First-principles data

Compound	Space group	System	experimental value	Theory	Remark	Highest zone-center phonon [cm-1]
TiTaGe2	Pmm2	-	-	PET-OMAD-S (machine-learned potential)	without LO-TO splitting	320
Hg$_{3}$PO$_{4}$Br	P2$_{1}$3	-	-	SevenNet-0+D3(BJ) (machine-learned potential)	without LO-TO splitting	919
Sn3Se2Te	I4/mmm	-	-	PET-OMat-S (machine-learned potential)	without LO-TO splitting	102
SnCdGe$_{2}$As$_{4}$	Cm	-	-	PET-OMat-S (machine-learned potential)	without LO-TO splitting	247
InB$_{7}$N$_{8}$	Amm2	-	-	PET-OMAD-S+D3(BJ) (machine-learned potential)	without LO-TO splitting	1644
hexagonal BaTiO$_{3}$	-	-	BaTiO3 (P4mm): highest zone-centre phonon = 519 cm⁻¹ (polycrystal, Raman)	PET-OMat-S (machine-learned potential)	without LO-TO splitting	740
BAs	P6$_{3}$/mmc	-	BAs (zinc blende, F-43m): highest zone-centre phonon = 698 cm⁻¹ (single crystal, 294 K, Raman spectroscopy)	rev-vdW-DF2	without LO-TO splitting	819
InTe	P6$_{3}$/mmc	-0.8% [11-20] uniaxial strain	-	CHGNet 0.3.0+D3(BJ) (machine-learned potential)	without LO-TO splitting	176
AgCu5Sn2	Pm	-	-	MACE-MPA-0 (machine-learned potential)	without LO-TO splitting	182
FeCo$_{2}$Ni	P4/mmm	-	-	EAM (force field)	without LO-TO splitting	310
Cd$_{2}$HgTe$_{3}$	I-4m2	(001) biaxial strain, ε = -2.4%	-	r²SCAN	without LO-TO splitting	154
matlockite-type BaFCl	P4/nmm	-	-	r²SCAN	without LO-TO splitting	286
AuCu$_{3}$Sn$_{4}$	P-6m2	-	-	PET-OMAD-S (machine-learned potential)	without LO-TO splitting	233
zinc-blende GaN	-	-	highest zone-centre phonon = 552 cm⁻¹	r²SCAN	without LO-TO splitting	546
LiAg$_{2}$	P2/m	+1.5% axial strain along [010] at fixed cross-section	-	LDA	without LO-TO splitting	373
PtNiAl	P3m1	-	-	PET-OMat-S (machine-learned potential)	without LO-TO splitting	366
ordered Mg$_{0.5}$Zn$_{0.5}$Te	R3m	-	-	PBEsol	without LO-TO splitting	286
Ti$_{2}$IrPtSi$_{4}$	Pm	-	-	PET-MAD-S 1.6 (machine-learned potential)	without LO-TO splitting	475
LaSn3	Pm-3m	on the lattice of LaPb3	-	MACE-MPA-0 (machine-learned potential)	without LO-TO splitting	98
AlCu	Pmmn	+3.6% biaxial strain in the (010) plane	-	EAM (force field)	doubtful: it relaxed to a cell whose proportions differ from the given one's by over 8%; without LO-TO splitting	273
In2GaP2As	Imm2	-	-	PBE+D3(BJ)	without LO-TO splitting	357
CoPdNi$_{2}$Ge$_{4}$	Pm	-	-	MACE-MPA-0 (machine-learned potential)	without LO-TO splitting	258
TaSi5C6	P3m1	-	-	PET-MAD-S 1.6 (machine-learned potential)	without LO-TO splitting	878
Y$_{4}$P$_{3}$F$_{3}$	P2/m	-	-	SevenNet-0 (machine-learned potential)	without LO-TO splitting	472
stishovite (SiO$_{2}$)	P4$_{2}$/mnm	shear strain of +1.2% between the [001] and [100] directions	unstrained SiO2 (rutile (stishovite), P42/mnm): highest zone-centre phonon = 967 cm⁻¹ (Raman scattering)	PBE	without LO-TO splitting	905
ScInO$_{3}$	R-3	(0001) biaxial strain, ε = -1%	-	PBEsol	without LO-TO splitting	618
Ir$_{2}$NiSi$_{6}$	I4/mmm	-	-	PET-OMat-S (machine-learned potential)	without LO-TO splitting	378
NiAs2	Fm-3m	-	-	r²SCAN	without LO-TO splitting	166
wurtzite ZnS	P6$_{3}$mc	-	ZnS (F-43m): highest zone-centre phonon = 276.9 cm⁻¹ (inelastic neutron scattering at room temperature)	PET-OMat-S+D3(BJ) (machine-learned potential)	without LO-TO splitting	337
In$_{2}$GaSb$_{2}$As	Cm	-	-	PET-MAD-S 1.6 (machine-learned potential)	without LO-TO splitting	237
La3BiAl2O9	P4/mmm, tetragonal	-	-	MACE-MPA-0 (machine-learned potential)	without LO-TO splitting	802
La$_{2}$MoAl$_{8}$	P4/mmm	-	-	MACE-MPA-0 (machine-learned potential)	without LO-TO splitting	315